DFT results

Q: What does r2SCAN+rVV10 give for tetragonal FeCo?
A: The mean atomic volume is 11 Å3/atom.
Experiment gives FeCo (Pm-3m) a volume of 11.66 Å³/atom (diffraction).